Computed values

formula	symmetry	theory	remark	result	measured
CaAgF5	#2	HSE06	-	calculated smallest valence-to-conduction band separation at the same k-point 2.64 eV; mass density 3.43 g cm⁻³; energy relative to competing phases 68 meV/atom	-
Li(O2)4	#166	r²SCAN	-	atomic volume 12 Å^3/atom	-
olivine Mn2GeS4	-	r²SCAN	-	atomic volume 20 Å^3/atom	volume 20.55 Å³/atom (diffraction)
Ti2TcHg	P4/mmm	r²SCAN	-	modulus of rigidity (G) 64 GPa; Young's modulus (Y) 167 GPa	-
Sr3N2	R-3c	r²SCAN	-	calculated bandgap energy 0.6 eV	-
Hf2Co2Ni5	#12	r²SCAN	the magnetic order is undecided	net magnetic moment μ 0.0 μB per atom	-
Rb2K4Zn2O5	P42/mnm	r2SCAN+rVV10	-	atomic volume 20 Å^3/atom	-
CaAl4O7	C2/c	r²SCAN	-	net magnetic moment μ 0.0 μB per atom	-
Li2BaSiS4	#121	r²SCAN	-	modulus of rigidity (G) 24 GPa; Young's modulus (Y) 61 GPa	-
rock-salt ThC	Fm-3m	the RPA on formation and cohesion (on r2SCAN's orbitals)	-	energy of formation from the elements within the RPA -0.39 eV atom⁻¹	formation enthalpy -123.8 kJ/mol (298 K, standard enthalpy of formation)
ZrMnSi2	#55	r²SCAN	-	calculated bandgap energy 0.0 eV	-
lithium zinc thiophosphate(100) slab	#82	r²SCAN	-	surface energy γ 0.3 J/m²	-